* PbBiSbB2O7 (space group R3, #146), keeping the BaBiSbB2O7 lattice: PBEsol hole conductivity effective mass (directional harmonic mean) 0.659 m_0
* chalcopyrite CdSiAs2 (space group I-42d), -2.25% biaxial strain in the (100) plane: HSE06 calculated min. direct gap 1.590 eV, hole conductivity effective mass (directional harmonic mean) 0.188 m_0, E_strain 8.485 meV per atom, direction-averaged in-plane stress σ_ip (positive for tension) -2.462 GPa [measured: unstrained CdSiAs2 (chalcopyrite, I-42d): band gap = 1.55 eV (at Γ)]
* CsGaSe2 (space group C2/c, #15): r²SCAN hole conductivity effective mass (directional harmonic mean) 1.532 m_0, Voigt–Reuss–Hill shear modulus 6.99 GPa, E_VRH 17.97 GPa, polycrystalline Poisson's ratio ν (Hill average) 0.285, longitudinal sound speed in the polycrystalline material 2.332 km s⁻¹
* Cr2TaHfC4 (space group P2/m, #10): HSE06 (remark: not the ground state) density of electronic states g(E) within roughly 0.2 eV on either side of the Fermi level 0.224 states/eV per atom, spin polarization ratio near the Fermi energy 60.72 %, Voigt–Reuss–Hill shear modulus 192.6 GPa, E_VRH 459.9 GPa, highest spin magnetic moment among all atomic sites 2.546 μB, polycrystalline Poisson's ratio ν (Hill average) 0.194
* SrBiO3 (space group P21/c), +3% biaxial strain in the (010) plane: r²SCAN (remark: doubtful) hole conductivity effective mass (directional harmonic mean) 1.000 m_0
* CuAl3P2Se2 (space group P-4m2, #115): MACE-MPA-0 (machine-learned potential) average volume per atom 21.5 Å³ per atom
* CrAu2Ni (space group I-4m2, #119), uniaxial strain ∥ [110]: -2.4%: PBEsol average volume per atom 14.3 Å³ per atom
* AgH2OCl (space group Pmma), +2% biaxial strain in the (001) plane: LDA m_e* 0.36 m_0
* TlLuTe2 (space group P63/mmc): LDA calculated E_gap 0.00 eV
* CaMg2S3 (space group C2/c): PBEsol compression modulus 71 GPa
* MoAg (space group Pmma, #51): r²SCAN formation enthalpy 0.54 eV atom⁻¹
* Hf8Co4SnSb3 (space group Cm): PET-OMat-S (machine-learned potential) average volume per atom 19.5 Å³ per atom
* ordered Al0.5Ga0.5N (space group P3m1, #156), at p = 3 GPa: HSE06 calculated min. direct gap 4.344 eV
* V2Se3 (space group C2/m, #12), uniaxial strain ∥ [010]: +1.6%: r²SCAN+D3(BJ) average volume per atom 19.6 Å³ per atom
* Gd2MoO6 (space group I-42m): HSE06 highest spin magnetic moment among all atomic sites 6.845 μB
* Ti2Ni (space group I4/mcm, #140): PET-OMat-S (machine-learned potential) formation enthalpy -0.28 eV atom⁻¹ [measured: Ti2Ni (Fd-3m): formation enthalpy = -75.9 kJ/mol, or -0.2622 eV/atom (solution calorimetry in liquid Al)]